Computed values

* nickel orthotellurate (Ni3TeO6) (space group R3), lattice parameters and atomic positions from r2SCAN+U: r2SCAN with its own U and V spin moment of Ni 1.76 μB [experimental value: ordered moment = 2.03 μB (for Ni, neutron powder diffraction)]
* cubic perovskite potassium nickel trifluoride: revPBE spin moment of Ni 1.59 μB [experimental value: ordered moment = 1.9 μB (perovskite, for Ni, neutron diffraction)]
* 6H-B phase of NiBa3Sb2O9: hybrid DFT (HSE06) spin moment of Ni 1.70 μB